With r2SCAN+D4, we obtain for Heusler Pd2TiSn (space group Fm-3m, no. 225) a lattice parameter a of 6.401 Å. Experiment gives it a = 6.335 Å (cubic MnCu2Al-type full Heusler, 300 K, powder XRD).
Calculations on perovskite KCoF3 with RPBE yield a lattice parameter a of 4.201 Å. Experiment gives it a = 4.08 Å (perovskite, cubic or pseudocubic cell).